Simulation summary

* SnRb3P3S8 [Cmcm]: r²SCAN enthalpy of formation -0.80 eV/atom
* PdCaN [P42/mmc]: r²SCAN enthalpy of formation -0.63 eV/atom
* MnCuTlS2 [I-4m2]: r²SCAN enthalpy of formation -0.68 eV/atom
* GaSi2As [P3m1]: r²SCAN enthalpy of formation -0.19 eV/atom
* CdMg3Sr2As4 [P3m1]: r2SCAN+rVV10 enthalpy of formation -1.07 eV/atom
* bowieite (rhodium(III) sulfide): r²SCAN enthalpy of formation -0.63 eV/atom; vs expt.: formation enthalpy = -260 kJ/mol (298 K, thermochemical tables)
* TaNbSe6 [P21/m]: GGA-PBE enthalpy of formation -0.65 eV/atom
* MoScC2 [R3m]: r²SCAN enthalpy of formation -0.29 eV/atom